Simulation summary

crystal & symmetry & system & expt. & method & remark & result \\
\hline
SnPbO2 & - & nanosheet, uniaxial strain of +0.75% parallel to the shortest primitive vector & - & HSE06 hybrid DFT & doubtful: the step to a band edge, which was taken from another method's bands, may not hold here & ionization potential (IP) 6.34 eV \\
PtNiCoFe & P4/mmm & - & - & rSCAN & - & calculated energy gap 0.00 eV \\
TaLuLa2O7 & Cmmm & - & - & RPBE & doubtful & hole effective mass (harmonic mean over directions) 1.491 m_e \\
monoclinic ZrO2 & - & ε_[001] = +2%, uniaxial & unstrained ZrO2 (monoclinic, P21/c): smallest direct gap 5.3 eV (electron energy loss spectroscopy) & DFT (PBE) & - & calculated min. direct gap 3.773 eV \\
Ni3PtGe4 & Pm & - & - & MACE-MPA-0 (machine-learned potential) & - & lowest optical-branch frequency at the BZ center (negative for an imaginary mode) 74.47 cm⁻¹ \\
MnNa2GeS4 & I-42m & -1.2% equibiaxial strain in (110) & - & MACE-MPA-0 (machine-learned potential) & - & elastic strain energy 1.434 meV per atom; half-trace of the in-plane stress tensor (compression negative) -0.899 GPa \\
PbSnCs2Cl6 & P4/mmm & - & - & DFT (PBEsol) & - & formation enthalpy -1.51 eV per atom \\
Al2BP3 & C2221 & ordered C2221 structure & - & DFT (PBEsol) & - & formation enthalpy -0.40 eV per atom \\
Cu2FeSnSe4 & I-42m & +0.5% biaxial strain in the (001) plane & Cu2FeSnSe4 (I-42m): band gap 1.1 eV (film, optical transmission) & DFT-LDA & - & calculated energy gap 0.00 eV \\
rocksalt HfN & Fm-3m & uniaxial ε_[001] = -3%, ε⊥ = 0 & - & DFT (PBE) & - & lowest optical-branch frequency at the BZ center (negative for an imaginary mode) 486.7 cm⁻¹ \\
ScYAl2O6 & P-3m1 & +1.6% biaxial strain in the (11-20) plane & - & B3LYP & - & calculated energy gap 6.04 eV \\
Cr4NaO8 & P1 & - & - & PBE+U & - & highest spin moment of any atom 2.780 μB \\
FeMoP & Pnma & uniaxial ε_[001] = +1.5%, ε⊥ = 0 & - & DFT (PBEsol) & - & mean nearest-neighbour distance 2.281 Å; min. P–1NN distance 2.202 Å; distance from phosphorus to the furthest atom in its first coordination sphere 2.582 Å \\
CuMgO2 & Pmn21 & - & - & r2SCAN meta-GGA & - & electronic density of states near the Fermi level (within about 0.2 eV) 0.504 states/eV per atom; spin polarization near the Fermi level -97.11 %; highest spin moment of any atom 0.634 μB \\
ordered Cd0.5Zn0.5S0.75Se0.25 & P3m1 & - & - & SCAN & - & electron band mass 0.15 m_e \\
H12CuSiN2O6 & P-1 & - & - & PBEsol+D3 & - & net magnetic moment μ 0.05 μB/atom \\
ordered ZrS0.75SeTe0.25 & Cm & - & - & PBE+D3(BJ) & - & formation enthalpy -1.25 eV per atom \\
PdCo & P-6m2 & ε_[0001] = -0.75%, uniaxial & unstrained PdCo (alloy, Fm-3m): ordered moment 2 μB (for Co, neutron diffuse scattering) & DFT (PBEsol) & - & electronic density of states near the Fermi level (within about 0.2 eV) 1.021 states/eV per atom; mean Fermi velocity ⟨vF⟩ 3.329 10⁵ m/s; spin polarization near the Fermi level -73.52 %; highest spin moment of any atom 1.917 μB; elastic strain energy 0.703 meV per atom; uniaxial tensile stress (negative in compression) -2.380 GPa \\
B2NP & R3m & +3% equibiaxial strain in (0001) & - & DFT (PBE) & - & lattice strain perpendicular to the (0001) planes -0.668 % \\
15R-SiC & R3m & - & SiC (P3m1): volume 10.34 Å³/atom (diffraction) & r2SCAN meta-GGA & - & average volume per atom 10.3 Å³/atom \\
HfZrO4 & Pc & - & - & r2SCAN meta-GGA & - & calculated energy gap 4.48 eV \\
ZrNF & F-43m & - & - & DFT (PBEsol) & doubtful & C11 438.6 GPa \\
wurtzite GaAs & P63mc & ε_[0001] = +1.2%, uniaxial & unstrained GaAs (cubic, F-43m): band gap 1.4 eV (298 K) & GW (G0W0 from PBE) & - & calculated energy gap 0.84 eV \\
HfZrVN3 & P3m1 & -2.4% biaxial strain in the (0001) plane, other dimensions held & - & PET-OMat-S (machine-learned potential) & - & elastic strain energy 21.41 meV per atom; half-trace of the in-plane stress tensor (compression negative) -13.67 GPa \\
NiCoSi4 & R-3m & ε_[0001] = +0.75%, uniaxial & - & DFT (PBEsol) & - & average transverse strain -0.170 % \\
Zr2CuLaO6 & P4/mmm & - & - & DFT (PBE) & doubtful & hole effective mass (harmonic mean over directions) 3.268 m_e \\
WZr2HfCl12 & R-3m & - & - & PET-MAD-S 1.6 (machine-learned potential) & - & average volume per atom 30.1 Å³/atom \\
ordered BaSn0.5Ge0.5F4 & P4mm & - & - & r²SCAN+SOC & - & hole effective mass (harmonic mean over directions) 2.968 m_e \\
SbGaS2Te & Imm2 & - & - & HSE06 hybrid DFT & - & calculated min. direct gap 0.452 eV \\
SiGe & P3m1 & - & - & PET-OMat-S (machine-learned potential) & - & average volume per atom 22.0 Å³/atom \\
ordered Co2Si0.25Ge0.75 & Imm2 & - & - & DFT-LDA & - & average volume per atom 10.7 Å³/atom \\
PtPdTi2Si4 & Pm & constrained to the Ti2PdNiSi4 lattice & - & DFT (PBEsol) & - & mean nearest-neighbour distance 2.422 Å; average distance from the Pt site to its 9 nearest neighbors 2.546 Å \\